Calculated properties

Within r2SCAN, tetragonal Ta₂W in I4/mmm (spin-unpolarized) is found to have a density of 17.49 g/cm³ and a states at Fermi level of 0.883 per eV per atom.
Within HSE06, LiLaTeF2 in R-3m is found to have a calculated band gap of 3.4 eV.
orthorhombic CrSbO₄ in Cmmm was studied in r²SCAN+rVV10, where its calculated least direct gap equals 1.74 eV.
Within PBE, orthorhombic Ca₂BeP₂ in Ibam is found to have a density of 2.49 g/cm³, an energy above competing phases of -57 meV/atom and a cohesive energy of 3.91 eV/atom.
Within r2SCAN, orthorhombic SrAl₂UO₆ in Pmn2₁ (remark: the magnetic order is undecided) is found to have a net moment of 0.2 μB per atom.
rhombohedral (PCl₃)(P₄O₉) in R3m was studied in r²SCAN+D4, where its volume equals 19 Å³ per atom.
monoclinic Bi₂FeAlO₆ in C2/m was studied in PBEsol, where its volume equals 13 Å³ per atom.
Within r2SCAN, hexagonal Sc₂TiBe₃ in P6₃/mmc is found to have a volume of 15 Å³ per atom.
hexagonal NO₂ in P6₃mc was studied in r²SCAN+D4, where its net moment equals 0.0 μB per atom.
Nb3Si in I-42m was studied in r2SCAN, where its volume equals 17 Å³ per atom. In the lab, Nb3Si (Pm-3m) shows a volume of 18.79 Å³/atom (diffraction).
tetragonal LiBO₂ in I4̄2d (gap: G0W0, wavelength: 589, thickness: 500) was studied in r²SCAN with independent particles and G0W0's gap, at long wavelengths, where its long-wave refractive index by independent particles equals 1.60 and its long-wave birefringence by independent particles equals 0.007.
orthorhombic ScUS₃ in Cmcm was studied in PBE, where its energy of formation equals -1.7 eV per atom.
hexagonal NaSnN in P6₃mc was studied in HSE06, where its calculated least direct gap equals 2.17 eV.
Within r²SCAN+rVV10, rhombohedral CdZn₂F₆ in R3̄ is found to have a shear modulus of 22 GPa and a Young's modulus of 57 GPa.
orthorhombic YTeI in Pmmn was studied in r²SCAN+D4, where its density equals 4.90 g/cm³ and its energy above competing phases equals 3 meV/atom.
orthorhombic CsCoO₂ in P2₁2₁2₁ (transition: Néel) was studied in PBE force theorem, mean field, where its mean-field Néel temperature by the force theorem equals 768 K.